monoclinic GeSiO4(001) surface (C2) (film thickness 19.0 Å) was studied in HSE06@PBE, where its computed electronic band gap equals 4.74 eV.

orthorhombic PbBr2 (lead bromide) (Pnma) was studied in HSE06@PBE, where its computed electronic band gap equals 3.29 eV.

As measured, TiSe2 (normal phase, 2 trilayers, P-3m1) has a band gap of 0.05 eV (few layers, film, 2 layers, 300 K, ARPES lineshape fitting). Within rSCAN, a two-dimensional crystal of 1T-titanium diselenide (N = 3 layers) is found to have a computed electronic band gap of 0.00 eV.

Within GGA-PBEsol, rhombohedral CaSrF4 (R-3m) is found to have a computed electronic band gap of 6.85 eV.

When LiTaO3 (R3c) is measured, the band gap is 4.8 eV (powder, UV-vis diffuse reflectance). monoclinic LiTaO3 (lithium tantalate) (C2/m) was studied in DFT-LDA, where its computed electronic band gap equals 3.98 eV.

Within HSE06@PBE, orthorhombic PtGeSe (Pca21) is found to have a computed electronic band gap of 0.86 eV.

Within GGA-PBEsol, orthorhombic VSnO4(100) surface (Cmmm) (film thickness 13.0 Å) is found to have a computed electronic band gap of 0.23 eV.

Within HSE06@PBE, triclinic In2Ga4P2SbAs3 (P1) is found to have a computed electronic band gap of 0.90 eV.

Within GGA-PBE, the (010) surface of Mg2CdHgTe4 (Cm) (11.7 Å film) is found to have a computed electronic band gap of 1.45 eV.

Within HSE06 hybrid DFT, Al2AsBi (R3m) is found to have a computed electronic band gap of 0.41 eV.

In the lab, PbGeO3 (phase not stated) shows an optical gap of 3.94 eV (powder, nanostructure, flower-like microstructures of nanorods 100-300 nm wide, optical absorption edge). The (001) face of monoclinic PbGeO3 (lead metagermanate) (C2/m) (film thickness 6.7 Å) was studied in DFT-LDA, where its computed electronic band gap equals 1.76 eV.

A sheet of CrOCl was studied in HSE06 hybrid DFT, where its computed electronic band gap equals 3.36 eV.

A two-dimensional crystal of Mo3Se2S4 was studied in GGA-PBE, where its computed electronic band gap equals 1.58 eV.

A two-dimensional crystal of hexagonal MoSeTe (P63mc) (N = 3 layers) was studied in rev-vdW-DF2, where its computed electronic band gap equals 0.21 eV.

Within PBE0@PBE, orthorhombic Rb2Pt3S4 (Fmmm) is found to have a computed electronic band gap of 3.16 eV.

Within PBE+D3(BJ), orthorhombic Sn3MgO4 (Amm2) is found to have a computed electronic band gap of 0.89 eV.

trigonal CaPb3I8 (P-3m1) was studied in r2SCAN+rVV10, where its computed electronic band gap equals 3.01 eV.

orthorhombic InGa2N3 (Cmc21) was studied in GGA-PBEsol, where its computed electronic band gap equals 1.00 eV.

inverse perovskite Sc3InC was studied in DFT-LDA, where its computed electronic band gap equals 0.00 eV.

In the lab, bulk CoFe (phase not stated) shows a band gap of 0 eV (metallic, no gap). Within r2SCAN meta-GGA, orthorhombic CoFe(001) surface (Imma) (film thickness 7.9 Å) is found to have a computed electronic band gap of 0.00 eV.

Within r2SCAN meta-GGA, monoclinic Pd4AgCuIn2 (Pm) is found to have a computed electronic band gap of 0.00 eV.

Within DFT-LDA, orthorhombic Na4ZnCdS4(001) surface (I222) (film thickness 5.4 Å) is found to have a computed electronic band gap of 1.93 eV.

orthorhombic FeTeSe (Pmn21) was studied in HSE06 hybrid DFT, where its computed electronic band gap equals 1.35 eV.

Within rev-vdW-DF2, a two-dimensional crystal of tetragonal FeCoTe2 (P-4m2) (N = 3 layers) (remark: doubtful) is found to have a computed electronic band gap of 0.00 eV.